Simulation summary

crystal; space group; case; functional; result; expt.
Ge2PtS6; C2/m, no. 12; -; HSE06; computed minimum vertical band gap 1.875 eV; -
Hf3Fe2Ni; P4/mmm, no. 123; uniaxial strain ∥ [100]: +3%, transverse dimensions constant; LAK; electronic density of states near the Fermi level (within about 0.2 eV) 0.791 states/eV per atom; -
BeO (beryllia); P42/mnm, no. 136; -; r²SCAN+rVV10; volume 7 Å^3/atom; volume = 6.97 Å³/atom (diffraction)
PbSi5C6; Pmm2, no. 25; -; GLLB-SC; directional harmonic mean hole mass ⟨1/m_h*⟩⁻¹ 0.725 m0; -